First-principles data

Q: What does PBEsol give for ZrSi₃O₈ (C2)?
A: The ΔHf is -2.94 eV atom⁻¹.

Task: estimate the PBE result for ZrPtGe₂Si₂ (C2) (remark: doubtful: it includes the strain energy of another functional's geometry).
Answer: ΔHf -0.19 eV atom⁻¹

Task: estimate the rSCAN result for ordered In₀.₅Ga₀.₅Te (P-6m2) (remark: doubtful: it includes the strain energy of another functional's geometry).
Answer: ΔHf -0.43 eV atom⁻¹

Task: estimate the PBEsol result for LiTa₂O₅ (Pnma).
Answer: ΔHf -2.59 eV atom⁻¹

Task: estimate the MACE-MPA-0 (machine-learned potential) result for KI₃ (I4/mmm).
Answer: ΔHf -0.80 eV atom⁻¹
Experiment gives KI3 (phase not stated) a formation enthalpy of -320.5 kJ/mol (298 K).

Q: What does PET-MAD-S 1.6 (machine-learned potential) give for stumpflite (PtSb) (P63/mmc before relaxation)?
A: The ΔHf is -0.43 eV atom⁻¹.
As measured, PtSb (P63/mmc) has a formation enthalpy of -105 kJ/mol (298.15 K, direct synthesis calorimetry).

Q: What does rev-vdW-DF2 give for Al₃B₅N₈ (Pmm2)?
A: The ΔHf is -0.96 eV atom⁻¹.

Q: What does PBE+U give for Au₂Hf₂MnF₁₄ (C2/m)?
A: The ΔHf is -3.03 eV atom⁻¹.

Task: estimate the PBEsol result for MnW₂Si (Fm-3m) (remark: not the ground state).
Answer: ΔHf 0.06 eV atom⁻¹

Task: estimate the SCAN result for α-quartz GeO₂ (P3₂21).
Answer: ΔHf -1.78 eV atom⁻¹
In the lab, it shows a formation enthalpy of -551 kJ/mol (hexagonal, 298 K).

Task: estimate the PET-MAD-S 1.6+D3(BJ) (machine-learned potential) result for ordered Hf₀.₅Ti₀.₅F₄ (P2).
Answer: ΔHf -3.75 eV atom⁻¹

Q: What does revTPSS give for ordered W₀.₆Mo₀.₄Si₂ (C2/m) (remark: doubtful: it includes the strain energy of another functional's geometry)?
A: The ΔHf is -0.56 eV atom⁻¹.

Q: What does PET-OMat-S (machine-learned potential) give for Sn3Si5Ge8 (Cm) (Cm order with 29% unlike pairs)?
A: The ΔHf is 0.07 eV atom⁻¹.

Q: What does PBEsol give for MgCu₂Te₃ (P3m1)?
A: The ΔHf is -0.21 eV atom⁻¹.

Task: estimate the revTPSS result for ScGaAl2N4 (Pm) (remark: doubtful: it includes the strain energy of another functional's geometry).
Answer: ΔHf -1.20 eV atom⁻¹

Task: estimate the MACE-MPA-0 (machine-learned potential) result for ordered Hf₀.₅Zr₀.₅O₂ (Cmmm).
Answer: ΔHf -3.59 eV atom⁻¹